Relaxed structures from a DFT study of Pd on Ge's site in GeSe (Pnma)

They can include metastable forms and reference structures, such as a clean host or a free molecule. Learned potentials proposed many of the starting structures, and made any amorphous part.

A periodic cell (Ge23PdSe24, charge +1, net moment 1 μB), relaxed in HSE06:
48
Lattice="0 -3.7969 -9.0978 0 -11.3908 0 -10.9665 0 -4.5489" pbc="T T T"
Ge -9.742 -10.396 -13.046
Ge -9.778 -6.623 -13.035
Pd -10.387 -14.183 -12.672
Se -9.352 -8.504 -11.39
Se -9.456 -12.21 -11.309
Se -9.492 -4.777 -11.317
Ge -6.939 -12.302 -10.967
Ge -6.952 -4.61 -11.018
Ge -6.825 -8.466 -10.931
Ge -1.234 -8.583 -9.578
Se -7.057 -6.53 -9.274
Se -7.145 -2.79 -9.253
Se -7.085 -10.391 -9.249
Se -3.714 -8.607 -9.07
Se -3.533 -4.79 -9.062
Se -3.525 -12.434 -9.044
Ge -9.543 -10.388 -8.749
Ge -9.512 -6.562 -8.749
Ge -9.589 -2.837 -8.702
Ge -4.109 -10.533 -7.423
Ge -4.125 -6.694 -7.435
Ge -4.007 -2.927 -7.447
Se -9.377 -12.307 -7.059
Se -9.336 -8.479 -7.062
Se -9.279 -4.712 -7.008
Se -1.682 -10.446 -6.714
Se -1.699 -6.697 -6.716
Se -1.564 -2.878 -6.7
Ge -6.887 -4.685 -6.259
Ge -7.109 -12.126 -6.075
Ge -7.068 -8.654 -6.054
Ge -1.275 -12.302 -5.027
Ge -1.373 -8.566 -5.015
Ge -1.24 -4.855 -5.015
Se -7.302 -6.59 -4.574
Se -7.343 -2.779 -4.588
Se -3.744 -12.438 -4.516
Se -3.835 -8.608 -4.465
Se -8.025 -10.391 -4.438
Se -3.705 -4.808 -4.415
Ge -4.089 -10.551 -2.811
Ge -4.022 -2.901 -2.761
Ge -4.075 -6.738 -2.748
Se -1.588 -10.495 -2.354
Se -1.526 -2.888 -2.184
Se -1.569 -6.724 -2.132
Ge -1.09 -8.732 -0.627
Ge -1.074 -0.898 -0.643

A periodic cell (Ge23PdSe24), relaxed in HSE06:
48
Lattice="0 -3.7969 -9.0978 0 -11.3908 0 -10.9665 0 -4.5489" pbc="T T T"
Ge -9.592 -10.359 -13.015
Ge -9.649 -6.585 -12.88
Se -9.464 -12.301 -11.399
Se -9.161 -8.5 -11.304
Se -9.264 -4.786 -11.186
Ge -6.939 -12.367 -10.959
Ge -6.687 -8.522 -10.75
Ge -6.795 -4.753 -10.748
Ge -1.241 -8.584 -9.567
Ge -1.249 -4.824 -9.574
Se -7.047 -10.501 -9.178
Se -7.081 -2.775 -9.153
Se -3.714 -8.649 -8.999
Se -6.937 -6.656 -9.007
Se -3.716 -4.858 -8.989
Se -3.565 -12.45 -8.937
Ge -9.458 -6.452 -8.885
Ge -9.528 -10.488 -8.73
Ge -9.556 -2.819 -8.658
Ge -4.033 -10.537 -7.308
Ge -4.07 -6.766 -7.318
Ge -4.063 -2.99 -7.295
Se -9.371 -12.316 -6.984
Se -9.287 -8.633 -7.016
Se -9.276 -4.72 -7.014
Se -1.584 -10.523 -6.706
Se -1.599 -6.727 -6.686
Se -1.631 -2.957 -6.656
Ge -6.858 -4.65 -6.268
Ge -7.013 -12.171 -6.205
Ge -6.82 -8.536 -6.242
Ge -1.306 -12.428 -5.016
Ge -1.282 -8.628 -5.012
Ge -1.289 -4.833 -4.99
Pd -9.791 -9.222 -4.665
Se -7.163 -6.572 -4.623
Se -7.246 -2.737 -4.584
Se -3.793 -12.444 -4.473
Se -7.571 -10.278 -4.542
Se -3.768 -8.643 -4.472
Se -3.749 -4.875 -4.409
Ge -4.154 -10.541 -2.802
Ge -4.099 -2.947 -2.762
Ge -4.072 -6.793 -2.743
Se -1.671 -10.542 -2.198
Se -1.618 -2.908 -2.155
Se -1.561 -6.746 -2.142
Ge -1.222 -8.676 -0.628

A periodic cell (Ge23PdSe24, charge -1, net moment 1 μB), relaxed in HSE06:
48
Lattice="0 -3.7969 -9.0978 0 -11.3908 0 -10.9665 0 -4.5489" pbc="T T T"
Ge -9.635 -10.401 -13.035
Ge -9.665 -6.556 -12.914
Se -9.453 -12.244 -11.348
Se -9.216 -8.47 -11.321
Se -9.333 -4.707 -11.3
Ge -6.973 -12.312 -10.943
Ge -6.755 -8.471 -10.775
Ge -6.898 -4.698 -10.849
Ge -1.283 -8.571 -9.591
Ge -1.28 -4.777 -9.626
Se -7.086 -10.435 -9.175
Se -7.148 -2.77 -9.195
Se -7 -6.591 -9.066
Se -3.708 -12.427 -8.976
Se -3.766 -8.615 -9.014
Se -3.745 -4.819 -9.014
Ge -9.504 -6.494 -8.832
Ge -9.563 -10.436 -8.724
Ge -9.607 -2.808 -8.653
Ge -4.129 -10.513 -7.337
Ge -4.129 -6.724 -7.343
Ge -4.141 -2.957 -7.322
Se -9.249 -8.528 -7.055
Se -9.369 -12.304 -6.99
Se -9.308 -4.706 -6.993
Se -1.667 -10.492 -6.722
Se -1.652 -6.701 -6.713
Se -1.691 -2.913 -6.696
Ge -6.894 -4.648 -6.265
Ge -6.98 -12.168 -6.23
Ge -6.82 -8.539 -6.245
Ge -1.352 -12.396 -5.044
Ge -1.348 -8.6 -5.028
Ge -1.31 -4.795 -5.035
Pd -9.894 -9.164 -4.675
Se -7.576 -10.321 -4.609
Se -7.194 -6.573 -4.62
Se -7.259 -2.738 -4.602
Se -3.848 -12.42 -4.506
Se -3.834 -8.607 -4.491
Se -3.781 -4.832 -4.436
Ge -4.231 -10.525 -2.833
Ge -4.141 -6.742 -2.773
Ge -4.148 -2.917 -2.788
Se -1.748 -10.507 -2.24
Se -1.641 -6.709 -2.168
Se -1.661 -2.888 -2.178
Ge -1.31 -8.648 -0.612

A periodic cell (Ge23PdSe24, charge -2), relaxed in HSE06:
48
Lattice="0 -3.7969 -9.0978 0 -11.3908 0 -10.9665 0 -4.5489" pbc="T T T"
Ge -9.683 -10.421 -12.974
Ge -9.694 -6.604 -12.956
Pd -10.71 -14.311 -12.74
Se -9.217 -8.505 -11.354
Se -9.387 -12.223 -11.292
Se -9.342 -4.794 -11.295
Ge -6.932 -12.266 -10.957
Ge -6.885 -4.664 -10.991
Ge -6.706 -8.474 -10.827
Se -7.091 -2.798 -9.269
Se -7.004 -10.387 -9.167
Se -6.97 -6.571 -9.167
Se -3.45 -12.421 -9.051
Se -3.399 -4.793 -9.057
Se -3.652 -8.589 -9.049
Ge -9.505 -10.389 -8.82
Ge -9.469 -6.574 -8.834
Ge -9.548 -2.836 -8.775
Ge -4.072 -2.939 -7.486
Ge -4.019 -10.547 -7.419
Ge -3.994 -6.656 -7.413
Se -9.327 -12.321 -7.141
Se -9.324 -8.461 -7.079
Se -9.294 -4.715 -7.062
Se -1.608 -10.445 -6.654
Se -1.597 -6.708 -6.63
Se -1.685 -2.88 -6.597
Ge -6.905 -4.693 -6.29
Ge -7.024 -8.642 -6.176
Ge -7.021 -12.095 -6.146
Ge -1.333 -12.333 -4.968
Ge -1.384 -8.577 -4.911
Ge -1.336 -4.834 -4.888
Se -7.996 -10.403 -4.604
Se -7.276 -6.601 -4.621
Se -7.302 -2.772 -4.644
Se -3.816 -12.369 -4.466
Se -3.874 -8.599 -4.458
Se -3.818 -4.775 -4.506
Ge -4.091 -6.694 -2.77
Ge -4.022 -2.896 -2.778
Ge -4.07 -10.497 -2.735
Se -1.557 -10.45 -2.343
Se -1.628 -6.673 -2.302
Se -1.541 -2.872 -2.302
Ge -1.21 -4.787 -0.678
Ge -0.865 -0.801 -0.608
Ge -0.911 -8.769 -0.498

A periodic cell (Ge23PdSe24, charge -3, net moment 1 μB), relaxed in HSE06:
48
Lattice="0 -3.7969 -9.0978 0 -11.3908 0 -10.9665 0 -4.5489" pbc="T T T"
Ge -9.683 -10.409 -12.99
Ge -9.678 -6.605 -12.975
Pd -10.724 -14.287 -12.62
Se -9.19 -8.501 -11.352
Se -9.372 -12.228 -11.322
Se -9.327 -4.781 -11.321
Ge -6.919 -12.268 -10.965
Ge -6.864 -4.665 -10.994
Ge -6.681 -8.479 -10.807
Se -7.095 -2.796 -9.272
Se -7.005 -10.394 -9.156
Se -6.964 -6.559 -9.163
Se -3.689 -8.597 -9.078
Se -3.409 -12.446 -9.049
Se -3.367 -4.75 -9.019
Ge -9.509 -10.391 -8.773
Ge -9.465 -6.584 -8.817
Ge -9.557 -2.801 -8.746
Ge -3.991 -10.566 -7.444
Ge -3.954 -6.645 -7.41
Ge -4.067 -2.913 -7.449
Se -9.284 -12.313 -7.09
Se -9.279 -8.471 -7.058
Se -9.297 -4.703 -7.05
Se -1.606 -10.459 -6.654
Se -1.593 -6.695 -6.608
Se -1.73 -2.893 -6.464
Ge -6.892 -4.68 -6.295
Ge -6.896 -12.133 -6.194
Ge -6.907 -8.596 -6.231
Ge -1.386 -12.339 -4.915
Ge -1.409 -8.575 -4.927
Ge -1.45 -4.837 -4.675
Se -7.711 -10.385 -4.642
Se -7.259 -6.599 -4.637
Se -3.968 -4.818 -4.598
Se -7.257 -2.77 -4.634
Se -3.874 -12.347 -4.485
Se -3.91 -8.627 -4.496
Ge -4.13 -2.933 -2.863
Ge -4.183 -6.7 -2.845
Ge -4.083 -10.493 -2.73
Se -1.567 -10.442 -2.358
Se -1.729 -6.684 -2.398
Se -1.683 -2.924 -2.419
Ge -1.293 -4.8 -0.794
Ge -0.81 -0.661 -0.519
Ge -0.842 -8.883 -0.448

A periodic cell (Ge23PdSe24, net moment 2 μB), relaxed in HSE06:
48
Lattice="0 -3.7969 -9.0978 0 -11.3908 0 -10.9665 0 -4.5489" pbc="T T T"
Ge -9.688 -10.422 -13.067
Ge -9.717 -6.613 -13.056
Pd -10.466 -14.204 -12.79
Se -9.469 -12.26 -11.366
Se -9.306 -8.515 -11.419
Se -9.456 -4.762 -11.373
Ge -6.971 -12.318 -10.999
Ge -6.947 -4.642 -11.033
Ge -6.801 -8.483 -10.912
Ge -1.223 -8.57 -9.575
Se -7.102 -10.414 -9.256
Se -7.048 -6.554 -9.261
Se -7.141 -2.809 -9.283
Se -3.709 -8.594 -9.059
Se -3.528 -4.777 -9.066
Se -3.57 -12.424 -9.039
Ge -9.511 -6.582 -8.753
Ge -9.557 -10.397 -8.732
Ge -9.578 -2.849 -8.708
Ge -4.098 -10.52 -7.404
Ge -4.089 -6.68 -7.42
Ge -4.07 -2.93 -7.433
Se -9.338 -12.335 -7.067
Se -9.318 -8.479 -7.052
Se -9.269 -4.724 -7.009
Se -1.66 -10.454 -6.718
Se -1.657 -6.69 -6.723
Se -1.638 -2.881 -6.665
Ge -6.874 -4.696 -6.267
Ge -7.015 -12.145 -6.155
Ge -6.992 -8.632 -6.162
Ge -1.306 -12.317 -5.024
Ge -1.36 -8.57 -5.021
Ge -1.248 -4.838 -5.014
Se -7.903 -10.397 -4.577
Se -7.256 -6.613 -4.603
Se -7.293 -2.783 -4.615
Se -3.784 -12.424 -4.498
Se -3.834 -8.58 -4.488
Se -3.709 -4.804 -4.392
Ge -4.135 -10.518 -2.83
Ge -4.069 -6.736 -2.733
Ge -4.014 -2.892 -2.734
Se -1.627 -10.467 -2.362
Se -1.505 -2.853 -2.17
Se -1.56 -6.715 -2.136
Ge -1.134 -8.72 -0.608
Ge -1.079 -0.841 -0.639

A periodic cell (Ge23PdSe24, charge +2), relaxed in DD-RSH-CAM:
48
Lattice="0 -3.7969 -9.0978 0 -11.3908 0 -10.9665 0 -4.5489" pbc="T T T"
Ge -9.927 -10.399 -12.944
Ge -9.924 -6.611 -12.949
Pd -10.399 -14.153 -12.636
Se -9.386 -8.5 -11.323
Se -9.514 -4.79 -11.25
Se -9.455 -12.166 -11.207
Ge -6.975 -4.583 -11.07
Ge -6.905 -12.263 -11.041
Ge -6.832 -8.426 -11.037
Se -6.932 -10.335 -9.314
Se -6.988 -6.516 -9.345
Se -7.096 -2.748 -9.306
Se -3.64 -8.618 -9.057
Se -3.513 -12.429 -9.036
Se -3.53 -4.81 -9.048
Ge -9.36 -10.41 -8.843
Ge -9.439 -6.564 -8.836
Ge -9.553 -2.825 -8.738
Ge -4.1 -10.536 -7.414
Ge -4.124 -6.714 -7.438
Ge -4.02 -2.932 -7.445
Se -9.312 -8.502 -7.175
Se -9.37 -12.252 -7.108
Se -9.272 -4.723 -7.074
Se -1.673 -10.468 -6.678
Se -1.701 -6.713 -6.681
Se -1.579 -2.881 -6.688
Ge -6.884 -4.696 -6.228
Ge -7.095 -12.13 -6.049
Ge -7.05 -8.643 -6.027
Ge -1.298 -12.337 -4.982
Ge -1.327 -8.588 -4.991
Ge -1.248 -4.846 -4.992
Se -7.483 -6.58 -4.586
Se -7.48 -2.778 -4.584
Se -3.776 -12.469 -4.505
Se -8.05 -10.357 -4.426
Se -3.792 -8.634 -4.435
Se -3.719 -4.83 -4.405
Ge -4.106 -10.58 -2.791
Ge -4.055 -6.759 -2.729
Ge -4.048 -2.934 -2.75
Se -1.605 -10.512 -2.324
Se -1.544 -2.891 -2.201
Se -1.562 -6.722 -2.14
Ge -1.081 -8.727 -0.61
Ge -1.067 -0.922 -0.621
Ge -1.189 -4.782 -0.527

A periodic cell (Ge23PdSe24, charge +1, net moment 1 μB), relaxed in DD-RSH-CAM:
48
Lattice="0 -3.7969 -9.0978 0 -11.3908 0 -10.9665 0 -4.5489" pbc="T T T"
Ge -9.744 -10.41 -13.036
Ge -9.784 -6.621 -13.029
Pd -10.383 -14.187 -12.69
Se -9.344 -8.509 -11.387
Se -9.444 -12.232 -11.304
Se -9.476 -4.775 -11.314
Ge -6.925 -12.305 -10.966
Ge -6.934 -4.608 -11.018
Ge -6.804 -8.463 -10.929
Ge -1.218 -8.585 -9.58
Se -7.05 -6.53 -9.267
Se -7.091 -10.389 -9.248
Se -7.143 -2.791 -9.247
Se -3.712 -8.611 -9.071
Se -3.538 -4.797 -9.063
Se -3.541 -12.426 -9.045
Ge -9.555 -10.38 -8.748
Ge -9.513 -6.561 -8.748
Ge -9.595 -2.836 -8.7
Ge -4.038 -2.93 -7.45
Ge -4.137 -10.532 -7.422
Ge -4.149 -6.702 -7.438
Se -9.362 -12.307 -7.06
Se -9.32 -8.474 -7.051
Se -9.276 -4.712 -7.004
Se -1.698 -10.445 -6.713
Se -1.713 -6.694 -6.717
Se -1.598 -2.875 -6.699
Ge -6.875 -4.686 -6.256
Ge -7.078 -12.133 -6.082
Ge -7.037 -8.64 -6.059
Ge -1.271 -12.306 -5.032
Ge -1.374 -8.563 -5.014
Ge -1.238 -4.844 -5.021
Se -7.291 -6.587 -4.561
Se -7.335 -2.782 -4.585
Se -3.747 -12.438 -4.513
Se -7.974 -10.398 -4.458
Se -3.843 -8.606 -4.463
Se -3.712 -4.808 -4.418
Ge -4.106 -10.552 -2.807
Ge -4.041 -2.905 -2.761
Ge -4.102 -6.736 -2.748
Se -1.595 -10.492 -2.352
Se -1.53 -2.888 -2.187
Se -1.585 -6.715 -2.143
Ge -1.09 -8.712 -0.634
Ge -1.063 -0.904 -0.649

A periodic cell (Ge23PdSe24), relaxed in DD-RSH-CAM:
48
Lattice="0 -3.7969 -9.0978 0 -11.3908 0 -10.9665 0 -4.5489" pbc="T T T"
Ge -9.599 -10.361 -13.005
Ge -9.662 -6.582 -12.882
Se -9.466 -12.307 -11.391
Se -9.16 -8.498 -11.303
Se -9.263 -4.779 -11.186
Ge -6.931 -12.367 -10.961
Ge -6.676 -8.521 -10.749
Ge -6.784 -4.75 -10.748
Ge -1.229 -8.582 -9.564
Ge -1.238 -4.826 -9.572
Se -7.044 -10.5 -9.174
Se -7.079 -2.774 -9.149
Se -3.713 -8.651 -9.003
Se -6.935 -6.653 -9.004
Se -3.716 -4.859 -8.992
Se -3.575 -12.45 -8.939
Ge -9.465 -6.454 -8.891
Ge -9.534 -10.483 -8.733
Ge -9.563 -2.818 -8.66
Ge -4.045 -10.537 -7.306
Ge -4.08 -6.768 -7.319
Ge -4.076 -2.991 -7.293
Se -9.37 -12.314 -6.983
Se -9.289 -8.625 -7.018
Se -9.276 -4.723 -7.015
Se -1.584 -10.523 -6.711
Se -1.6 -6.727 -6.69
Se -1.633 -2.955 -6.66
Ge -6.851 -4.651 -6.267
Ge -7.002 -12.172 -6.208
Ge -6.813 -8.537 -6.242
Ge -1.297 -12.427 -5.016
Ge -1.272 -8.628 -5.009
Ge -1.28 -4.831 -4.992
Pd -9.787 -9.229 -4.663
Se -7.164 -6.572 -4.617
Se -7.248 -2.737 -4.58
Se -3.796 -12.444 -4.48
Se -7.561 -10.285 -4.539
Se -3.77 -8.644 -4.477
Se -3.748 -4.877 -4.412
Ge -4.167 -10.542 -2.802
Ge -4.108 -2.948 -2.762
Ge -4.083 -6.795 -2.742
Se -1.674 -10.544 -2.199
Se -1.617 -2.908 -2.158
Se -1.561 -6.742 -2.144
Ge -1.222 -8.673 -0.626

A periodic cell (Ge23PdSe24, charge -1, net moment 1 μB), relaxed in DD-RSH-CAM:
48
Lattice="0 -3.7969 -9.0978 0 -11.3908 0 -10.9665 0 -4.5489" pbc="T T T"
Ge -9.642 -10.389 -13.007
Ge -9.683 -6.554 -12.932
Se -9.454 -12.248 -11.336
Se -9.207 -8.46 -11.318
Se -9.325 -4.723 -11.29
Ge -6.968 -12.317 -10.943
Ge -6.879 -4.687 -10.858
Ge -6.735 -8.474 -10.761
Ge -1.274 -8.569 -9.59
Se -7.08 -10.446 -9.169
Se -7.144 -2.776 -9.186
Se -7 -6.574 -9.072
Se -3.722 -12.421 -8.98
Se -3.768 -8.618 -9.018
Se -3.747 -4.824 -9.025
Ge -9.512 -6.5 -8.821
Ge -9.57 -10.434 -8.733
Ge -9.612 -2.801 -8.657
Ge -4.14 -10.509 -7.332
Ge -4.142 -6.727 -7.346
Ge -4.146 -2.962 -7.325
Se -9.25 -8.536 -7.057
Se -9.364 -12.296 -6.989
Se -9.311 -4.701 -6.992
Se -1.666 -10.488 -6.723
Se -1.654 -6.7 -6.717
Se -1.687 -2.912 -6.701
Ge -6.89 -4.651 -6.26
Ge -6.962 -12.175 -6.23
Ge -6.817 -8.529 -6.239
Ge -1.341 -12.396 -5.045
Ge -1.339 -8.598 -5.027
Ge -1.301 -4.792 -5.036
Pd -9.884 -9.198 -4.67
Se -7.556 -10.329 -4.611
Se -7.191 -6.565 -4.599
Se -7.26 -2.743 -4.592
Se -3.848 -12.42 -4.511
Se -3.837 -8.603 -4.499
Se -3.786 -4.835 -4.446
Ge -4.245 -10.523 -2.841
Ge -4.16 -6.742 -2.776
Ge -4.155 -2.921 -2.794
Se -1.755 -10.504 -2.251
Se -1.652 -6.711 -2.17
Se -1.66 -2.879 -2.181
Ge -1.328 -8.646 -0.613
Ge -1.271 -0.974 -0.527

A periodic cell (Ge23PdSe24, charge -2), relaxed in DD-RSH-CAM:
48
Lattice="0 -3.7969 -9.0978 0 -11.3908 0 -10.9665 0 -4.5489" pbc="T T T"
Ge -9.695 -10.427 -12.97
Ge -9.707 -6.601 -12.95
Pd -10.724 -14.312 -12.763
Se -9.216 -8.506 -11.351
Se -9.385 -12.232 -11.288
Se -9.337 -4.784 -11.294
Ge -6.923 -12.265 -10.955
Ge -6.874 -4.663 -10.992
Ge -6.69 -8.473 -10.823
Se -7.086 -2.799 -9.264
Se -6.998 -10.387 -9.159
Se -6.962 -6.57 -9.161
Se -3.457 -12.421 -9.052
Se -3.648 -8.589 -9.05
Se -3.4 -4.798 -9.063
Ge -9.509 -10.391 -8.827
Ge -9.47 -6.574 -8.84
Ge -9.552 -2.835 -8.776
Ge -4.089 -2.945 -7.483
Ge -4.03 -10.546 -7.416
Ge -4.004 -6.658 -7.413
Se -9.321 -12.319 -7.138
Se -9.316 -8.464 -7.076
Se -9.293 -4.717 -7.062
Se -1.609 -10.444 -6.655
Se -1.597 -6.708 -6.633
Se -1.701 -2.878 -6.592
Ge -6.896 -4.693 -6.289
Ge -7.002 -8.635 -6.178
Ge -7.001 -12.096 -6.147
Ge -1.332 -12.336 -4.966
Ge -1.379 -8.577 -4.907
Ge -1.329 -4.83 -4.893
Se -7.959 -10.4 -4.601
Se -7.279 -6.6 -4.614
Se -7.307 -2.771 -4.642
Se -3.827 -12.367 -4.466
Se -3.881 -8.597 -4.462
Se -3.817 -4.779 -4.496
Ge -4.107 -6.701 -2.763
Ge -4.032 -2.893 -2.773
Ge -4.092 -10.495 -2.734
Se -1.567 -10.449 -2.355
Se -1.627 -6.676 -2.297
Se -1.532 -2.868 -2.301
Ge -1.193 -4.786 -0.67
Ge -0.866 -0.813 -0.632
Ge -0.918 -8.757 -0.515

A periodic cell (Ge23PdSe24, charge -3, net moment 1 μB), relaxed in DD-RSH-CAM:
48
Lattice="0 -3.7969 -9.0978 0 -11.3908 0 -10.9665 0 -4.5489" pbc="T T T"
Ge -9.698 -10.413 -12.985
Ge -9.69 -6.602 -12.97
Pd -10.724 -14.29 -12.64
Se -9.366 -12.233 -11.314
Se -9.189 -8.501 -11.349
Se -9.317 -4.776 -11.314
Ge -6.906 -12.265 -10.959
Ge -6.849 -4.665 -10.99
Ge -6.667 -8.478 -10.803
Se -7.087 -2.796 -9.265
Se -6.955 -6.56 -9.153
Se -3.414 -12.444 -9.056
Se -6.998 -10.393 -9.145
Se -3.687 -8.597 -9.078
Se -3.368 -4.756 -9.028
Ge -9.513 -10.392 -8.78
Ge -9.468 -6.58 -8.825
Ge -9.561 -2.8 -8.745
Ge -4.08 -2.916 -7.452
Ge -4.002 -10.568 -7.442
Ge -3.963 -6.646 -7.409
Se -9.285 -12.309 -7.084
Se -9.278 -8.471 -7.055
Se -9.297 -4.703 -7.048
Se -1.607 -10.46 -6.657
Se -1.593 -6.695 -6.61
Se -1.737 -2.894 -6.468
Ge -6.883 -4.68 -6.297
Ge -6.885 -12.132 -6.193
Ge -6.897 -8.591 -6.23
Ge -1.382 -12.342 -4.915
Ge -1.403 -8.577 -4.923
Ge -1.443 -4.835 -4.676
Se -7.697 -10.383 -4.634
Se -7.263 -6.598 -4.632
Se -3.968 -4.819 -4.597
Se -7.259 -2.769 -4.634
Se -3.883 -12.348 -4.491
Se -3.917 -8.625 -4.499
Ge -4.143 -2.931 -2.863
Ge -4.197 -6.703 -2.841
Ge -4.105 -10.494 -2.731
Se -1.575 -10.444 -2.367
Se -1.729 -6.687 -2.392
Se -1.679 -2.917 -2.418
Ge -1.279 -4.798 -0.786
Ge -0.843 -8.874 -0.463
Ge -0.808 -0.674 -0.539

A periodic cell (Ge23PdSe24, net moment 2 μB), relaxed in DD-RSH-CAM:
48
Lattice="0 -3.7969 -9.0978 0 -11.3908 0 -10.9665 0 -4.5489" pbc="T T T"
Ge -9.696 -10.426 -13.06
Ge -9.728 -6.613 -13.052
Pd -10.452 -14.202 -12.786
Se -9.461 -12.258 -11.355
Se -9.304 -8.515 -11.415
Se -9.446 -4.766 -11.365
Ge -6.959 -12.315 -10.994
Ge -6.933 -4.645 -11.03
Ge -6.787 -8.482 -10.909
Ge -1.211 -8.57 -9.572
Se -7.042 -6.557 -9.251
Se -7.137 -2.81 -9.277
Se -7.1 -10.41 -9.248
Se -3.708 -8.596 -9.062
Se -3.535 -4.783 -9.073
Se -3.584 -12.419 -9.046
Ge -9.566 -10.394 -8.729
Ge -9.517 -6.587 -8.75
Ge -9.585 -2.848 -8.707
Ge -4.114 -10.518 -7.401
Ge -4.105 -6.685 -7.421
Ge -4.09 -2.933 -7.44
Se -9.334 -12.336 -7.061
Se -9.314 -8.48 -7.039
Se -9.269 -4.725 -7.006
Se -1.662 -10.453 -6.722
Se -1.661 -6.69 -6.729
Se -1.652 -2.88 -6.666
Ge -6.864 -4.697 -6.265
Ge -6.995 -12.15 -6.161
Ge -6.973 -8.622 -6.165
Ge -1.298 -12.316 -5.026
Ge -1.354 -8.569 -5.022
Ge -1.237 -4.838 -5.019
Se -7.869 -10.399 -4.581
Se -7.254 -6.61 -4.595
Se -7.295 -2.784 -4.614
Se -3.788 -12.426 -4.502
Se -3.84 -8.579 -4.492
Se -3.71 -4.806 -4.396
Ge -4.15 -10.519 -2.832
Ge -4.089 -6.735 -2.735
Ge -4.029 -2.896 -2.735
Se -1.63 -10.466 -2.368
Se -1.505 -2.856 -2.177
Se -1.565 -6.708 -2.146
Ge -1.08 -0.853 -0.651
Ge -1.143 -8.701 -0.621
